Calculated properties

compound  symmetry  system  method  remark  result  experimental value
BaZn2P2  P-3m1  -  rev-vdW-DF2  -  mean atomic volume 22.5 Å³/atom  BaZn2P2 (I4/mmm): volume 21.37 Å³/atom (diffraction)
In5GaAs2Sb4  C2  +3% biaxial strain in the (001) plane  PBEsol  -  calculated bandgap energy 0.00 eV  -
Ca4AsTe2Cl  I4/mmm  -  r2SCAN  without LO-TO splitting  highest Γ-point phonon frequency 214 cm⁻¹  -
MgMoN2  P63/mmc  -3% biaxial strain in the (10-10) plane  optB88-vdW  -  mean atomic volume 9.3 Å³/atom  unstrained MgMoN2 (P63/mmc): volume 9.68 Å³/atom (298 K, diffraction)
zinc-blende MnTe  -  -  TM  -  net magnetic moment μ 2.48 μB/atom  -
Be2GeSiP4  I-4  -  PET-OMat-S (machine-learned potential)  -  mean atomic volume 17.3 Å³/atom  -
SnGeSi6  P3m1  -  PET-MAD-S 1.6 (machine-learned potential)  -  E_f 0.10 eV/atom  -
AlPt5P  P4/mmm  -  r2SCAN  -  mean atomic volume 14.9 Å³/atom  -
Y2Sc2AlN5  Immm  -  PET-OMat-S (machine-learned potential)  -  bulk modulus 171 GPa  -
IrPtCuGa  F-43m  -  HSEsol+SOC  -  mean atomic volume 13.2 Å³/atom  -
Mo2W2Se7S  Cm  -  HSE06+D3(BJ)  -  calculated bandgap energy 1.15 eV  -
Co4Mn3Fe  Im-3m  -  PBEsol  -  mean atomic volume 11.1 Å³/atom  -
Ca2Co2BSi  Immm  ε_biax = -3% in the (100) plane  HISS  without LO-TO splitting  highest Γ-point phonon frequency 906 cm⁻¹  -
zinc-blende CdS  F-43m  -  GW (G0W0 from r²SCAN)  -  calculated min. direct gap 2.233 eV  band gap 2.5 eV (cubic, 298 K)
Ca2Pd3Au  R-3m  -  WC  -  density of electronic states g(E) within roughly 0.2 eV on either side of the Fermi level 0.460 states/eV per atom  -
LiC2HO2  P-1  +3% [100] uniaxial strain  PET-MAD-S 1.6 (machine-learned potential)  -  mean atomic volume 9.9 Å³/atom  unstrained LiC2HO2 (P-1): volume 9.79 Å³/atom (120 K, diffraction)
CdTe  P3m1  -  HSE06  -  calculated min. direct gap 1.631 eV  CdTe (F-43m): band gap 1.56 eV (bulk)
Ti2ZnSn  P4/mmm  -  HSE06  -  E_f -0.32 eV/atom  -
Mn6SiGe2  P-62m  -  PBEsol  -  mean atomic volume 12.9 Å³/atom  -
TaPbP  P4/nmm  -  HSE06  -  E_f 0.35 eV/atom  -
HfNb2CN2  I4mm  -  HSE06  -  mean atomic volume 11.2 Å³/atom  -
TiCo4Cu3  I4/mmm  -  PBEsol  -  transverse elastic wave velocity in the polycrystal 2.977 km s⁻¹; Debye temperature from elastic constants 443.0 K  -
NbVCN  P-6m2  -  optB88-vdW  -  net magnetic moment μ 0.13 μB/atom  -
SrCaTi2SnO8  Cm  -  rigid-ion Morse (force field)  -  mean atomic volume 13.7 Å³/atom  -